Computed values

ZnKAs (space group No. 194), start: r²SCAN
functional: G₀W₀@r²SCAN
least direct gap by G0W0 from r2SCAN: 1.49 eV
excess of the least direct gap over the band gap by G0W0 from r2SCAN: 0.00 eV

BaSi₂S₅ (space group No. 157)
functional: G₀W₀@r²SCAN
least direct gap by G0W0 from r2SCAN: 4.25 eV
excess of the least direct gap over the band gap by G0W0 from r2SCAN: 0.09 eV

RhNaO₂ (space group No. 227), start: r²SCAN
functional: G₀W₀@r²SCAN
least direct gap by G0W0 from r2SCAN: 3.04 eV
excess of the least direct gap over the band gap by G0W0 from r2SCAN: 0.01 eV
measured: RhNaO2 (R-3m): band gap 1.8 eV (298 K, UV-vis diffuse reflectance)

β-Ca₃N₂
functional: G₀W₀@r²SCAN
least direct gap by G0W0 from r2SCAN: 1.94 eV
excess of the least direct gap over the band gap by G0W0 from r2SCAN: 0.08 eV
measured: Ca3N2 (α, anti-bixbyite, Ia-3): band gap 1.55 eV

HfNI (space group Pmmn), start: r²SCAN
functional: G₀W₀@r²SCAN
least direct gap by G0W0 from r2SCAN: 3.27 eV
excess of the least direct gap over the band gap by G0W0 from r2SCAN: 0.00 eV

SiNBr (space group No. 29), start: r²SCAN
functional: G₀W₀@r²SCAN
least direct gap by G0W0 from r2SCAN: 7.16 eV
excess of the least direct gap over the band gap by G0W0 from r2SCAN: 0.00 eV

KInTe (space group P63/mmc), start: r²SCAN
functional: G₀W₀@r²SCAN
least direct gap by G0W0 from r2SCAN: 1.59 eV
excess of the least direct gap over the band gap by G0W0 from r2SCAN: 0.31 eV

TiAlLiO₄ (space group No. 74)
functional: G₀W₀@r²SCAN
least direct gap by G0W0 from r2SCAN: 5.24 eV
excess of the least direct gap over the band gap by G0W0 from r2SCAN: 0.00 eV

Li2ZnGeSe4 (space group I-4), start: r²SCAN
functional: G₀W₀@r²SCAN
least direct gap by G0W0 from r2SCAN: 3.51 eV
excess of the least direct gap over the band gap by G0W0 from r2SCAN: 0.05 eV
measured: Li2ZnGeSe4 (Pc): band gap 2.5 eV (powder, diffuse reflectance)

ordered K₀.₅Li₀.₅BeF₃ (space group No. 15), start: r²SCAN
functional: G₀W₀@r²SCAN
least direct gap by G0W0 from r2SCAN: 12.84 eV
excess of the least direct gap over the band gap by G0W0 from r2SCAN: 0.00 eV

CaB₂S₄ (space group No. 82), start: r²SCAN
functional: G₀W₀@r²SCAN
least direct gap by G0W0 from r2SCAN: 5.26 eV
excess of the least direct gap over the band gap by G0W0 from r2SCAN: 0.17 eV

SrSiB₂O₆ (space group No. 1)
functional: G₀W₀@r²SCAN
least direct gap by G0W0 from r2SCAN: 8.88 eV
excess of the least direct gap over the band gap by G0W0 from r2SCAN: 0.13 eV

TlRa2TaO6 (space group Fm-3m), start: r²SCAN
functional: G₀W₀@r²SCAN
least direct gap by G0W0 from r2SCAN: 4.01 eV
excess of the least direct gap over the band gap by G0W0 from r2SCAN: 0.09 eV

AcSI (space group No. 166), start: r²SCAN
functional: G₀W₀@r²SCAN
least direct gap by G0W0 from r2SCAN: 4.97 eV
excess of the least direct gap over the band gap by G0W0 from r2SCAN: 0.12 eV

cubic In₂CdS₄
functional: G₀W₀@r²SCAN
least direct gap by G0W0 from r2SCAN: 2.65 eV
excess of the least direct gap over the band gap by G0W0 from r2SCAN: 0.15 eV
measured: smallest direct gap 2.47 eV (300 K, photovoltaic effect)

Sr₂BaCl₆ (space group No. 71), start: r²SCAN
functional: G₀W₀@r²SCAN
least direct gap by G0W0 from r2SCAN: 8.29 eV
excess of the least direct gap over the band gap by G0W0 from r2SCAN: 0.15 eV

Sc₂S₃ (space group No. 70), start: r²SCAN
functional: G₀W₀@r²SCAN
least direct gap by G0W0 from r2SCAN: 2.53 eV
excess of the least direct gap over the band gap by G0W0 from r2SCAN: 0.03 eV
measured: band gap 2.53 eV (powder, diffuse reflection spectroscopy)

beta-CuRbC₂, start: r²SCAN
functional: G₀W₀@r²SCAN
least direct gap by G0W0 from r2SCAN: 3.39 eV
excess of the least direct gap over the band gap by G0W0 from r2SCAN: 0.12 eV

K2PdAs2 (space group Cmcm), start: r²SCAN
functional: G₀W₀@r²SCAN
least direct gap by G0W0 from r2SCAN: 1.29 eV
excess of the least direct gap over the band gap by G0W0 from r2SCAN: 0.02 eV

MgCaSi₂As₄ (space group No. 82)
functional: G₀W₀@r²SCAN
least direct gap by G0W0 from r2SCAN: 1.62 eV
excess of the least direct gap over the band gap by G0W0 from r2SCAN: 0.00 eV

Rb2PtI6 (space group Fm-3m), start: r²SCAN
functional: G₀W₀@r²SCAN
least direct gap by G0W0 from r2SCAN: 1.75 eV
excess of the least direct gap over the band gap by G0W0 from r2SCAN: 0.00 eV
measured: band gap 1.33 eV (powder)

LiBO₂ (space group No. 122), start: r²SCAN
functional: G₀W₀@r²SCAN
least direct gap by G0W0 from r2SCAN: 10.92 eV
excess of the least direct gap over the band gap by G0W0 from r2SCAN: 0.07 eV
measured: LiBO2 (P21/c): optical gap 7.56 eV (vacuum-UV transmission cutoff)

ScPb₂TlS₄ (space group No. 65), start: r²SCAN
functional: G₀W₀@r²SCAN
least direct gap by G0W0 from r2SCAN: 1.96 eV
excess of the least direct gap over the band gap by G0W0 from r2SCAN: 0.80 eV

Zn₂HgCl₆ (space group No. 12), start: r²SCAN
functional: G₀W₀@r²SCAN
least direct gap by G0W0 from r2SCAN: 5.31 eV
excess of the least direct gap over the band gap by G0W0 from r2SCAN: 0.14 eV